First-principles data

Task: estimate the DFT (PBE) result for Co2Fe3 in R-3m.
Answer: formation enthalpy 0.1 eV atom⁻¹

Q: What does PET-OMat-S (machine-learned potential) give for PbZnCu2S4 in Pmn2_1?
A: The formation enthalpy is -0.4 eV atom⁻¹.

Q: What does DFT (r2SCAN) give for ZrHfBiLiO6 in I-4 (remark: doubtful: it includes the strain energy of another functional's geometry)?
A: The formation enthalpy is -2.8 eV atom⁻¹.

Q: What does DFT (PBEsol) give for PtCoAsI in P3m1?
A: The formation enthalpy is 0.0 eV atom⁻¹.

Q: What does DFT (r2SCAN) give for Ta2Sc3N3O4 in I-4m2?
A: The formation enthalpy is -2.2 eV atom⁻¹.

Task: estimate the PET-OMat-S (machine-learned potential) result for Sc2NAs in P3m1.
Answer: formation enthalpy -1.1 eV atom⁻¹

Q: What does DFT (r2SCAN) give for TiO2 in P6_222?
A: The formation enthalpy is -3.2 eV atom⁻¹.
Measurements on TiO2 (phase not stated) find a formation enthalpy of -944.7 kJ/mol (298 K).

Q: What does DFT-LDA give for delta-MoC?
A: The formation enthalpy is 0.1 eV atom⁻¹.
Measurements on MoC (simple hexagonal, P-6m2) find a formation enthalpy of -8.4 kJ/mol (298 K).

Task: estimate the DFT (r2SCAN) result for WCePb2S6 in P4/mmm (remark: doubtful: it includes the strain energy of another functional's geometry).
Answer: formation enthalpy -0.6 eV atom⁻¹

Q: What does DFT-LDA give for beta-Li3AsO4 (remark: doubtful: it includes the strain energy of another functional's geometry)?
A: The formation enthalpy is -2.1 eV atom⁻¹.
When it is measured, the formation enthalpy is -1702 kJ/mol (298 K, Barin's thermochemical tables).

Q: What does PBE+D3(BJ) give for CdI2-type MgCl2?
A: The formation enthalpy is -2.0 eV atom⁻¹.
In the lab, MgCl2 (R-3m) shows a formation enthalpy of -641.83 kJ/mol (298 K).

Q: What does SevenNet-0 (machine-learned potential) give for InScSi2O7 in C2/m?
A: The formation enthalpy is -2.7 eV atom⁻¹.

Q: What does DFT (PBE) give for BaCu3Ga4 in P4/mmm?
A: The formation enthalpy is -0.2 eV atom⁻¹.

Q: What does DFT (r2SCAN) give for Pb2Rh3Te2 in R-3m?
A: The formation enthalpy is -0.2 eV atom⁻¹.

Task: estimate the DFT (PBE) result for TiSnTa2O8 in I-42m.
Answer: formation enthalpy -2.4 eV atom⁻¹

Q: What does DFT (PBEsol) give for an atomically thin sheet of Sc3BiSe3Te3?
A: The formation enthalpy is -1.1 eV atom⁻¹.

Q: What does DFT-LDA give for NbPb2ScO6 in Pmm2 (remark: doubtful: it includes the strain energy of another functional's geometry)?
A: The formation enthalpy is -2.6 eV atom⁻¹.

Task: estimate the rev-vdW-DF2 result for CuMgSe2 in P4mm.
Answer: formation enthalpy -0.3 eV atom⁻¹

Task: estimate the DFT (r2SCAN) result for YNbO4 in Cmmm.
Answer: formation enthalpy -3.3 eV atom⁻¹

Q: What does PET-OMat-S (machine-learned potential) give for Ce4AuCdCu2 in Pmmm?
A: The formation enthalpy is -0.2 eV atom⁻¹.

Task: estimate the DFT (PBEsol) result for Hf2TiNbO8 in P1.
Answer: formation enthalpy -3.3 eV atom⁻¹

Task: estimate the DFT (r2SCAN) result for Al2LuLaO6 in I-42m.
Answer: formation enthalpy -3.6 eV atom⁻¹

Q: What does PET-MAD-S 1.6 (machine-learned potential) give for Pd4InAu3 in P-3m1?
A: The formation enthalpy is 0.1 eV atom⁻¹.

Q: What does PBE+U give for V2CoMgO7 in C2?
A: The formation enthalpy is -2.3 eV atom⁻¹.

Task: estimate the PBE+D3 result for La5N4As in C2/m.
Answer: formation enthalpy -1.3 eV atom⁻¹

Task: estimate the MS2 result for In3As2Sb in P3m1 (remark: doubtful: it includes the strain energy of another functional's geometry).
Answer: formation enthalpy -0.2 eV atom⁻¹

Task: estimate the DFT (r2SCAN) result for NiIrFe2 in P4/mmm (remark: doubtful: it includes the strain energy of another functional's geometry).
Answer: formation enthalpy -0.1 eV atom⁻¹

Q: What does SevenNet-l3i5 (machine-learned potential) give for Ag2CuSn in Pmm2?
A: The formation enthalpy is 0.0 eV atom⁻¹.

Q: What does PBE+D3(BJ) give for Sn2Nb2S3Se5 in P3m1?
A: The formation enthalpy is -0.5 eV atom⁻¹.

Task: estimate the rev-vdW-DF2 result for InB2N3 in Amm2.
Answer: formation enthalpy -0.4 eV atom⁻¹

Task: estimate the DFT (PBE) result for SnHfTe4 in P-4m2 (remark: doubtful: it includes the strain energy of another functional's geometry).
Answer: formation enthalpy -0.2 eV atom⁻¹

Task: estimate the SCAN result for Ge2ScSb3Se8 in C222 (remark: doubtful: it includes the strain energy of another functional's geometry).
Answer: formation enthalpy -0.4 eV atom⁻¹